DFT results

Within revPBE+D3, A15 Cr3Si is found to have a Cr spin moment of 0.00 Bohr magnetons.
As measured, NaGe3P3 (Pmc21) has a = 3.628, b = 8.407, c = 10.332 Å (93 K, diffraction, on the paper's own axes). NaGe3P3 (space group Pmc21) was studied in hybrid DFT (HSE06), where its lattice parameter a equals 3.625 Å, its cell length b equals 8.460 Å and its lattice constant c equals 10.445 Å.